Compound & Symmetry & System & Theory & Remark & Result & experiment \\
\hline
ZrTi2N3 & C2/m & (100) surface, 19.6 Å film & r²SCAN & - & WF 2.35 eV & - \\
GeSi8C3 & P3m1 & neutral Si vacancy (site 6 of 8), 36-atom cell & PBE+D3 & - & DOS within ~0.4 eV of E$_F$ 0.166 states/eV per atom & - \\
4H-carborundum & - & Al atom occupying a Si lattice site (Al$_{Si}$) (site 2 of 2), 1 in every 16 substituted & GGA-PBE & - & theoretical widest gap in the density of states around E$_F$ 2.020 eV; theoretical energy gap between occupied and unoccupied states 0.000 eV & undoped SiC (4H, P63mc): band gap 3.2 eV (scanning tunnelling spectroscopy) \\
GeSi$_2$ (001) & C2/m, #12 & 3.8 Å film with H-terminated surfaces & PET-OMat-S (machine-learned potential) & - & surface energy referenced to the bulk and molecular H$_2$ 0.116 J/m^2 & - \\
ordered WS$_{1.5}$Se$_{0.5}$ & Pmc2$_1$, #26 & 2D sheet, 1L & optB88-vdW & doubtful & valence band maximum below the vacuum level 5.97 eV & - \\
MoCrSi$_4$ & C2/m, #12 & - & r2SCAN+rVV10 & - & DOS within ~0.4 eV of E$_F$ 0.105 states/eV per atom & - \\
CoNiGeSi & Pmc21 & - & PET-OMat-S (machine-learned potential) & without LO-TO splitting & highest phonon wavenumber at q = 0 (without LO–TO splitting) 384 cm-1 & - \\
Be2Co4GaGe & R-3m & (11-20) surface, 7.7 Å film & GGA-PBEsol & - & mean NN distance 2.312 Å; slab thickness between the outermost nuclei 6.258 Å; minimum distance between any two atoms 2.287 Å & - \\
Mg$_3$Zn$_3$S$_5$Se & P3m1, #156 & Ga atom occupying a Zn lattice site (Ga$_{Zn}$) (site 1 of 3), 1 in every 12 substituted & GGA-PBEsol & - & substitution energy 1.33 eV & - \\
ordered AlP$_{0.75}$As$_{0.25}$ & Pm, #6 & - & GGA-PBEsol & - & unit-cell edge length a 9.570 Å; cell length b 3.909 Å; unit-cell parameter c 9.573 Å & - \\
MoN & P63/mmc & (10-10) surface, 4.9 Å film & GGA-PBEsol & - & WF 4.56 eV & MoN (phase not stated): work function 5.33 eV (capacitor top electrode material) \\
ordered In$_{1.5}$Al$_{0.5}$S$_3$ & R3, #146 & Sn atom occupying an In lattice site (Sn$_{In}$) (site 1 of 3), 1 in every 9 substituted & PBE0 & - & theoretical widest gap in the density of states around E$_F$ 1.168 eV; theoretical energy gap between occupied and unoccupied states 0.000 eV & - \\
WMo & Cmmm & (010) surface, 9.0 Å film & PBE+rVV10L & - & WF 4.89 eV & - \\
Ta4Nb2N3 & C2/m & - & r²SCAN & - & unit-cell edge length a 5.289 Å; cell length b 9.197 Å; unit-cell parameter c 4.950 Å; angle β between the conventional lattice vectors a and c 90.15 degrees & - \\
TiAs (titanium monoarsenide) & P6$_3$/mmc, #194 & Sn atom occupying an As lattice site (Sn$_{As}$) (site 2 of 2), 1 in every 16 substituted & GGA-PBE & - & substitution energy 1.54 eV & - \\
CaMg$_2$Sb$_2$ (0001) & P$\bar{3}$m1, #164 & 15.2 Å thin film & GGA-PBE & - & E$_{surf}$ 0.51 J/m^2 & - \\
ordered GeSb$_2$Se$_{1.5}$Te$_{2.5}$ & Cm, #8 & 2D sheet, 1L & rev-vdW-DF2 & - & theoretical VBM–CBM gap 0.23 eV & - \\
In$_2$GeSiO$_7$ & Cm, #8 & Al atom occupying a Ge lattice site (Al$_{Ge}$), 1 in every 4 substituted & GGA-PBEsol & - & unit-cell edge length a 6.513 Å; cell length b 8.837 Å; unit-cell parameter c 4.881 Å; mean distance between the dopant and its 4 nearest neighbours 1.780 Å; volumetric strain based on volume per atom 0.279 % & - \\
ordered WSe$_{0.25}$Te$_{1.75}$ & P3m1, #156 & Sb atom occupying a W lattice site (Sb$_{W}$) (site 2 of 4), 1 in every 12 substituted & rev-vdW-DF2 & - & substitution energy 2.53 eV & - \\
alpha-yttrium (10$\bar{1}$0) & - & 15.6 Å thin film & r2SCAN+rVV10 & - & E$_{surf}$ 1.15 J/m^2 & - \\
orthorhombic tridymite (silicon(IV) oxide) & C222$_1$, #20 & (110)-oriented surface, 4.4 Å thin film & LDA & - & EA 2.60 eV & SiO2 (amorphous): electron affinity 0.9 eV (300 K, approximate) \\
CdI2-type hafnium(IV) sulfide & - & 2D sheet, 3 layers thick & GGA-PBE & - & EA 5.15 eV & - \\
TiGeSb & - & film with its surfaces parallel to the (100) planes, thickness ≈ 7 Å & GGA-PBE & - & DOS within ~0.2 eV of E$_F$ 0.747 states/eV per atom & - \\
TlPb & R-3m & (11-20) surface, 8.6 Å film & AM05 & - & DOS within ~0.2 eV of E$_F$ 0.545 states/eV per atom & - \\